First-principles data

We ran PET-OMAD-S (machine-learned potential) on a 2D slab of TlGaSe2 (remark: without LO-TO splitting) and found that its highest zone-center phonon frequency is 249 cm⁻¹.

We ran SevenNet-0 (machine-learned potential) on HfZrSO [P3m1, trigonal] (remark: without LO-TO splitting) and found that its highest zone-center phonon frequency is 326 cm⁻¹.

When ordered HgS0.5Se0.5 [P3m1, trigonal] (under biaxial strain of -2.25% in the (0001) plane, other dimensions fixed) is calculated with Stillinger-Weber (force field) (remark: without LO-TO splitting), the highest zone-center phonon frequency is 352 cm⁻¹.

When MoSTe [R3m, rhombohedral] ((0001) plane strained biaxially by -3%) is calculated with PET-OMAD-S+D3(BJ) (machine-learned potential) (remark: without LO-TO splitting), the highest zone-center phonon frequency is 428 cm⁻¹.

We ran PET-OMAD-S (machine-learned potential) on ordered Si0.5Ge0.5 [P3m1, trigonal] (uniaxial strain ∥ [1-100]: -1%) (remark: without LO-TO splitting) and found that its highest zone-center phonon frequency is 461 cm⁻¹. Experiment gives Si0.5Ge0.5 (diamond-type random alloy, Fd-3m) a highest zone-centre phonon of 490 cm⁻¹ (film, 300 K, Raman scattering).

We ran PET-MAD-S 1.6+D3(BJ) (machine-learned potential) on ZnSnO3 [R3m] (+2.4% biaxial strain in the (0001) plane) (remark: without LO-TO splitting) and found that its highest zone-center phonon frequency is 578 cm⁻¹.

We ran PBE on LiAuO [Fddd, orthorhombic] (remark: without LO-TO splitting) and found that its highest zone-center phonon frequency is 495 cm⁻¹.

When a 2D slab of AlN is calculated with LDA (remark: without LO-TO splitting), the highest zone-center phonon frequency is 891 cm⁻¹.

When AlF3 [Pm-3m, cubic] (+3% [001] uniaxial strain, lateral dimensions fixed) is calculated with PBEsol (remark: without LO-TO splitting), the highest zone-center phonon frequency is 656 cm⁻¹.

We ran SevenNet-l3i5 (machine-learned potential) on HfPdSi2 [Pmma, orthorhombic] (remark: without LO-TO splitting) and found that its highest zone-center phonon frequency is 354 cm⁻¹.

When ordered GaAs0.75P0.25 [P-43m, cubic] (keeping the In4As3P lattice) is calculated with PBEsol (remark: doubtful; without LO-TO splitting), the highest zone-center phonon frequency is 245 cm⁻¹.

When Rb2TaCl6 [Fm-3m] is calculated with PBEsol (remark: without LO-TO splitting), the highest zone-center phonon frequency is 343 cm⁻¹.

We ran PET-OMat-S (machine-learned potential) on ordered W0.5Mo0.5O3 [P4/mmm, tetragonal] (remark: without LO-TO splitting) and found that its highest zone-center phonon frequency is 910 cm⁻¹.

When In3PAs2 [I-4m2, tetragonal] (under biaxial strain of +3% in the (001) plane, other dimensions fixed) is calculated with GFN1-xTB (tight binding) (remark: without LO-TO splitting), the highest zone-center phonon frequency is 301 cm⁻¹.

When Cs2FeCdGe6N6 [Fm-3m, cubic] is calculated with MACE-MPA-0 (machine-learned potential) (remark: without LO-TO splitting), the highest zone-center phonon frequency is 960 cm⁻¹.

We ran PBEsol on YAl2N3 [Immm, orthorhombic] (remark: without LO-TO splitting) and found that its highest zone-center phonon frequency is 652 cm⁻¹.